{"formula": "rhombohedral ordered Mg₀.₅Zn₀.₅O", "sg": "R3m, no. 160", "case": "neutral magnesium vacancy (VMg) (site 2 of 2), 32-atom host supercell", "xc": "PBE", "net μ_spin per cell [Bohr magnetons]": 1.909, "maximum local spin moment [Bohr magnetons]": 0.364}
{"formula": "orthorhombic intermetallic Ag₂CuSn", "sg": "Pmm2, no. 25", "case": "gold-for-copper substitution (AuCu), with 25% gold", "xc": "WC", "electronic density of states near the Fermi level (within about 0.4 eV) [states/eV per atom]": 0.264}
{"formula": "Al3P2As", "sg": "P3m1", "case": "neutral P-on-Al antisite (next to 4 P), 24-atom cell, from the pure elements", "xc": "PBE", "formation energy [eV]": 2.8}
{"formula": "monoclinic Ge₂Si₇C", "sg": "Cm, no. 8", "case": "neutral germanium-on-silicon antisite (GeSi) (site 5 of 7), vs. pure elements, 30 atoms/cell", "xc": "PBEsol", "formation energy [eV]": 0.2}
{"formula": "Zn2In2Se3S", "sg": "P4/mmm", "xc": "LDA", "remark": "doubtful: the cell and its end members may not have kept one structure", "excess enthalpy over a mechanical mixture of Pm3̄m In₄Se₃S and Pm3̄m Zn₄Se₃S [meV/atom]": 8.022}
{"formula": "1T-platinum(IV) selenide", "sg": "P3̄m1, no. 164", "case": "free-standing 2D crystal, 4 layers thick", "xc": "LDA", "remark": "doubtful", "electronic density of states near the Fermi level (within about 0.2 eV) [states/eV per atom]": 0.184}
{"formula": "monoclinic ordered ZnSe₀.₅Te₀.₅", "sg": "P2, no. 3", "xc": "PBEsol", "effective mass of electrons [mₑ]": 0.06}
{"formula": "monoclinic In₃GaPAs₃", "sg": "Pm, no. 6", "case": "neutral arsenic vacancy (VAs) (site 2 of 3), vs. pure elements, 32 atoms/cell", "xc": "LDA", "remark": "doubtful: it includes the strain energy of another functional's geometry", "formation energy [eV]": 3.0}
{"formula": "HfNiSi2", "sg": "Pmn21", "case": "(100) surface, 5.8 Å film", "xc": "PBE", "calculated band gap E_g [eV]": 0.0}
{"formula": "SnSi4C5", "sg": "P3m1", "case": "B substituting for Si (site 3 of 4), 1 in 12", "xc": "PBEsol", "unit-cell parameter a [Å]": 3.143, "c-axis lattice parameter [Å]": 13.02, "average bond length at the dopant site (4 nearest neighbors) [Å]": 1.772, "volumetric strain based on volume per atom [%]": -2.318}
{"formula": "scandium indium aluminum nitride (ScIn₂AlN₄)", "case": "slab model of the (010) surface, slab thickness of about 8 Å, indexed in the ordered cell, N atoms nearest the surface replaced with P", "xc": "HSEsol", "valence band maximum below the vacuum level [eV]": 6.2}
{"formula": "trigonal Pb₂CdS₂Se(101̄0) slab", "sg": "P3̄m1, no. 164", "case": "7.1 Å thick layer", "xc": "LDA", "remark": "doubtful: it includes the strain energy of another functional's geometry", "surface energy σ [J/m²]": 0.6}
{"formula": "rocksalt rubidium fluoride(001) slab", "sg": "Fm3̄m, no. 225", "case": "11.2 Å thick layer", "xc": "WC", "valence band maximum below the vacuum level [eV]": 5.7}
{"formula": "AgAl6", "sg": "C2/m", "case": "neutral Al-on-Ag antisite, 28-atom cell, Al-rich", "xc": "PET-OMat-S (machine-learned potential)", "formation energy [eV]": 0.0}
{"formula": "Ge3C", "sg": "P-4m2", "xc": "GFN1-xTB (tight binding)", "average volume per atom [A^3/atom]": 18}
{"formula": "4H-SiC", "sg": "P63mc", "case": "(10-10) surface, 8.1 Å film, hydrogen-capped", "xc": "HSE06@PBE", "electron affinity [eV]": 1.9}
{"formula": "D03 Mg₃La", "xc": "PBEsol", "electronic density of states near the Fermi level (within about 0.4 eV) [states/eV per atom]": 0.495, "G_VRH [GPa]": 27.61, "Hill-averaged Young's modulus [GPa]": 67.26, "elastic stiffness coefficient c11 [GPa]": 62.49, "elastic stiffness coefficient c12 [GPa]": 28.42, "elastic stiffness coefficient c44 [GPa]": 38.15}
{"formula": "tetragonal intermetallic PtCo₂NiAl₄", "sg": "P4/mmm, no. 123", "xc": "LDA (VWN)", "electronic density of states near the Fermi level (within about 0.4 eV) [states/eV per atom]": 0.485}
{"formula": "orthorhombic nickel monogermanide(001) slab", "sg": "Pnma, no. 62", "case": "8.6 Å thick layer", "xc": "PBEsol", "mean nearest-neighbor separation [Å]": 2.332, "slab thickness d between the centres of the outermost atoms [Å]": 7.499, "separation of the closest pair of atoms [Å]": 2.320}
{"formula": "sulvanite-type copper tantalum sulfide", "case": "cadmium-for-copper substitution (CdCu), 1/12 substitution", "xc": "LDA", "calculated largest energy gap near the Fermi level [eV]": 1.724, "calculated E_LUMO − E_HOMO [eV]": 0.000, "experiment": "undoped Cu3TaS4 (P-43m): optical gap = 2.7 eV (at an unstated temperature, by optical absorption)"}
{"formula": "hexagonal molybdenum monophosphide(112̄0) slab", "case": "8.0 Å thick layer", "xc": "PET-OMat-S (machine-learned potential)", "surface energy σ [J/m²]": 2.3}
{"formula": "WMoS4", "sg": "C2/m", "case": "sheet, 2 layers", "xc": "vdW-DF-cx", "cleavage energy E_cl [J/m²]": 0.5}
{"formula": "rhombohedral ordered AlAs₀.₅Sb₀.₅(112̄0) slab", "sg": "R3m, no. 160", "case": "10.5 Å thick layer", "xc": "optB88-vdW", "valence band maximum below the vacuum level [eV]": 5.2}
{"formula": "cubic elemental cadmium (Cd)", "sg": "Fm3̄m, no. 225", "xc": "SevenNet-0 (machine-learned potential)", "average volume per atom [A^3/atom]": 23, "experiment": "Cd (P63/mmc): volume = 21.59 Å³/atom (diffraction)"}
{"formula": "manganese bismuth telluride (MnBi₂Te₄)", "case": "neutral manganese vacancy (VMn) in a sheet, +0.8% in-plane biaxial strain, 28-atom supercell, referenced to the pure elements", "xc": "SevenNet-l3i5 (machine-learned potential)", "formation energy [eV]": 0.1}
{"formula": "CaSeO4", "sg": "I41/a", "case": "In substituting for Ca, 1 in 4", "xc": "revPBE+D3(BJ)", "calculated E_LUMO − E_HOMO [eV]": 0.000}
{"formula": "tetragonal intermetallic PtNiAl₂", "sg": "I4/mmm, no. 139", "case": "gallium-for-platinum substitution (GaPt), 1/8 substitution", "xc": "r²SCAN", "electronic density of states near the Fermi level (within about 0.4 eV) [states/eV per atom]": 0.335}
{"formula": "SnCuO2", "sg": "Cm", "case": "sheet, 1 layer", "xc": "PBE+rVV10L", "D(E_F) [states/eV per atom]": 0.278}
{"formula": "BaGa4Se7", "sg": "Pc", "case": "Sb substituting for Se (site 7 of 7), 1 in 14", "xc": "HSE06+D3(BJ)", "calculated largest energy gap near the Fermi level [eV]": 1.192, "calculated E_LUMO − E_HOMO [eV]": 0.000, "experiment": "undoped BaGa4Se7 (Pc): band gap = 2.91 eV (80 K)"}
{"formula": "hexagonal TaMoS₂Se₂", "sg": "P6̄m2, no. 187", "case": "neutral tantalum-on-selenium antisite (TaSe), -3% biaxial strain in the (0001) plane of the ordered structure, 24-atom supercell, referenced to the pure elements", "xc": "MACE-MPA-0 (machine-learned potential)", "remark": "doubtful: it includes the strain energy of another functional's geometry", "formation energy [eV]": 2.6}
{"formula": "tetragonal niobium telluride (Nb₅Te₄)", "sg": "I4/m, no. 87", "xc": "PBE", "electronic density of states near the Fermi level (within about 0.4 eV) [states/eV per atom]": 0.594}
{"formula": "monoclinic Ga₃Te₂Se", "sg": "Cm, no. 8", "case": "free-standing 2D crystal, 1 ML", "xc": "LDA", "remark": "doubtful", "valence band maximum below the vacuum level [eV]": 5.3}